DFT results

Crystal & Symmetry & Case & Theory & Remark & Volume [Å³/atom] & experiment \\
\hline
WMoSe$_{4}$ & P$\bar{6}$m2 & +1% biaxial strain parallel to (0001) & rev-vdW-DF2 & - & 21 & - \\
S & P3$_{1}$21 & +0.75% biaxial strain parallel to (0001) & PET-OMAD-S+D3(BJ) (machine-learned potential) & doubtful: it relaxed to a cell whose proportions differ from the given one's by over 8% & 21 & unstrained S (Fddd): volume = 25.76 Å³/atom (298 K, diffraction) \\
Li2Cd2NP & R3m & - & DFT (PBEsol) & - & 15 & - \\
SnSiO4 & P2 & at 3 GPa & MACE-MPA-0 (machine-learned potential) & - & 14 & - \\
B2 NiAl & Pm-3m & +2% uniaxial strain along [111] & DFT (PBEsol) & - & 12 & unstrained NiAl (Pm-3m): volume = 11.96 Å³/atom (diffraction) \\
V3W4N7 & P3m1 & -1.6% uniaxial strain along [0001] & PET-OMat-S (machine-learned potential) & - & 10 & - \\
Pt$_{2}$NiCu$_{3}$ & Cm & -1% biaxial strain parallel to (001) & EAM (force field) & - & 12 & - \\
cubic PbZrO$_{3}$ & Pm$\bar{3}$m & - & r2SCAN meta-GGA & - & 14 & PbZrO3 (Pbam): volume = 14.27 Å³/atom (100 K, diffraction) \\
ZrNbN$_{2}$ & P3m1 & - & PET-MAD-S 1.6 (machine-learned potential) & - & 12 & - \\
Sr2TiIrS6 & I4/m & at 3 GPa & PET-OMat-S (machine-learned potential) & - & 20 & - \\
GaSb$_{3}$Se$_{4}$Te$_{2}$ & R3m & - & PBE+D3(BJ) & - & 26 & - \\
LiOsCa$_{2}$O$_{6}$ & Fm$\bar{3}$m & - & MACE-MPA-0 (machine-learned potential) & - & 12 & - \\